Simulation summary

Crystal & Symmetry & Case & Theory & Remark & Result & experiment \\
\hline
AgCo2Sn & F-43m & - & DFT-PBEsol & doubtful & density 9.884 g cm⁻³ & - \\
O9Pb3SnTi2 & Cmmm & - & DFT-PBEsol & - & density 8.625 g cm⁻³; average distance from each atom to its closest neighbor 2.091 Å; cell parameter a 5.620 Å; unit-cell parameter b 16.85 Å; c lattice constant 3.985 Å; average distance from the Sn site to its 6 nearest neighbors 2.035 Å & - \\
GeNi2O4 & Fd-3m & (001)-plane biaxial strain: +0.75% & DFT-r2SCAN & - & density 6.015 g cm⁻³; average distance from each atom to its closest neighbor 1.863 Å; minimum first-shell coordination distance d_min of Ge 1.790 Å; longest Ge bond length in the first coordination shell 1.790 Å; out-of-plane strain normal to (001) -0.731 % & - \\
Nb2O6RbSc & I-42m & - & DFT-PBEsol & - & density 5.614 g cm⁻³; average distance from each atom to its closest neighbor 2.113 Å; cell parameter a 5.523 Å; c lattice constant 7.994 Å; average distance from the Nb site to its 6 nearest neighbors 2.036 Å & - \\
Ni2PdPt & R-3m & - & DFT-PBEsol & - & density 13.52 g cm⁻³; average distance from each atom to its closest neighbor 2.591 Å; cell parameter a 2.668 Å; c lattice constant 25.05 Å; average distance from the Pd site to its 12 nearest neighbors 2.627 Å & - \\
Al3AsP5Sb3 & P3m1 & - & DFT-PBEsol & - & density 3.722 g cm⁻³; average distance from each atom to its closest neighbor 2.465 Å; cell parameter a 3.857 Å; c lattice constant 23.41 Å; average distance from the Sb site to its 4 nearest neighbors 2.782 Å & - \\
Cr2F5 & C2/c & - & DFT-PBE & - & density 3.517 g cm⁻³; average distance from each atom to its closest neighbor 1.937 Å; cell parameter a 8.121 Å; unit-cell parameter b 7.516 Å; c lattice constant 7.211 Å; angle β between the conventional lattice vectors a and c 121.4 ° & a = 7.773, b = 7.54, c = 7.44 Å (single crystal, 295 K, single-crystal diffraction, on the paper's own axes) \\
HfN2Ta & Imm2 & - & DFT-PBE & - & density 14.05 g cm⁻³; average distance from each atom to its closest neighbor 2.246 Å; cell parameter a 3.010 Å; unit-cell parameter b 5.809 Å; c lattice constant 5.236 Å; average distance from the Hf site to its 6 nearest neighbors 2.274 Å & - \\
Au2Ag3Pd3In2 & Pm & Pm order with 58% unlike pairs & DFT-PBEsol & - & density 12.38 g cm⁻³; average distance from each atom to its closest neighbor 2.774 Å; cell parameter a 5.074 Å; unit-cell parameter b 2.982 Å; c lattice constant 11.35 Å; angle β between the conventional lattice vectors a and c 98.42 ° & - \\
AlCo2Ta & P4/mmm & - & DFT-PBE & - & density 10.48 g cm⁻³; average distance from each atom to its closest neighbor 2.528 Å; cell parameter a 2.807 Å; c lattice constant 6.549 Å; average distance from the Ta site to its 12 nearest neighbors 2.717 Å & - \\
CdSe4Y2 & P3m1 & ordered P3m1 structure with 75% unlike-atom pairs & DFT-PBEsol & - & density 4.434 g cm⁻³; average distance from each atom to its closest neighbor 2.649 Å; cell parameter a 4.745 Å; c lattice constant 23.29 Å & - \\
AsAuLi2Te4 & P-42m & - & DFT-PBEsol & - & density 5.600 g cm⁻³; average distance from each atom to its closest neighbor 2.666 Å; cell parameter a 6.179 Å; average distance from the Te site to its 4 nearest neighbors 2.676 Å & - \\
C2Co3Cu3Mg2 & P-4m2 & - & DFT-r2SCAN & doubtful: a missing or small moment may come from starting with too little spin, or none & density 6.553 g cm⁻³; average distance from each atom to its closest neighbor 2.053 Å; cell parameter a 3.830 Å; c lattice constant 7.603 Å; average distance from the Cu site to its 2 nearest neighbors 1.921 Å & - \\
scheelite-type HfO4Si & - & - & DFT-PBE & - & density 7.583 g cm⁻³; average distance from each atom to its closest neighbor 1.745 Å; cell parameter a 4.747 Å & density = 7.76 g/cm³ (scheelite type), a = 4.719, c = 10.433 Å (scheelite type) \\
B2N3Sb & Cm & - & DFT-PBE & - & density 3.377 g cm⁻³; average distance from each atom to its closest neighbor 1.556 Å; cell parameter a 14.12 Å; unit-cell parameter b 2.716 Å; c lattice constant 10.42 Å; angle β between the conventional lattice vectors a and c 114.1 ° & - \\
ordered TlGaS0.75Se1.25 & P3m1 & - & PBE+D3(BJ) & - & density 6.267 g cm⁻³; average distance from each atom to its closest neighbor 2.558 Å; cell parameter a 3.878 Å; c lattice constant 32.29 Å; average distance from the Tl site to its 4 nearest neighbors 2.673 Å & - \\
ZrNbPt2 & Amm2 & - & DFT-r2SCAN & - & density 13.56 g cm⁻³; average distance from each atom to its closest neighbor 2.737 Å; cell parameter a 4.666 Å; unit-cell parameter b 2.893 Å; c lattice constant 10.42 Å; average distance from the Pt site to its 9 nearest neighbors 2.833 Å & - \\
2H-Te2W & - & - & rVV10 & doubtful & density 9.126 g cm⁻³ & Te2W (orthorhombic, Pmn21): density = 9.43 g/cm³ (298 K) \\
KLaO2 & R-3m & - & DFT-PBE & - & density 4.593 g cm⁻³; average distance from each atom to its closest neighbor 2.576 Å; cell parameter a 3.731 Å; c lattice constant 18.89 Å; average distance from the La site to its 6 nearest neighbors 2.466 Å & density = 4.72 g/cm³ (α-NaFeO2 type, X-ray density), a = 3.7, c = 18.71 Å (α-NaFeO2 type, X-ray powder diffraction) \\
ordered BeZnS1.5Se0.5 & P3m1 & - & DFT-PBEsol & - & density 3.865 g cm⁻³; average distance from each atom to its closest neighbor 2.204 Å; cell parameter a 3.655 Å; c lattice constant 12.03 Å; average distance from the Be site to its 4 nearest neighbors 2.203 Å & - \\
tetragonal S2Si & I-42d & - & PBE+D3(BJ) & - & density 2.401 g cm⁻³; average distance from each atom to its closest neighbor 2.141 Å; cell parameter a 5.396 Å; c lattice constant 8.759 Å; min. NN distance for Si 2.141 Å & a = 5.42, c = 8.718 Å (diffraction); S2Si (orthorhombic, Ibam): density = 2.04 g/cm³ \\
ordered Hf0.25Zr0.75Si2 & Amm2 & - & DFT-PBE & - & density 5.610 g cm⁻³; average distance from each atom to its closest neighbor 2.580 Å; cell parameter a 7.352 Å; unit-cell parameter b 3.700 Å; c lattice constant 14.73 Å; average distance from the Zr site to its 10 nearest neighbors 2.813 Å & - \\
Sr2TiNbO6 & I4/m & - & DFT-PBEsol & - & density 5.535 g cm⁻³; average distance from each atom to its closest neighbor 2.111 Å; cell parameter a 5.579 Å; c lattice constant 7.942 Å; average distance from the Nb site to its 6 nearest neighbors 1.996 Å & - \\
V3Mn3Pb2 & Pm & - & DFT-PBEsol & - & density 10.19 g cm⁻³; average distance from each atom to its closest neighbor 2.402 Å; cell parameter a 5.505 Å; unit-cell parameter b 4.308 Å; c lattice constant 5.601 Å; angle β between the conventional lattice vectors a and c 116.1 ° & - \\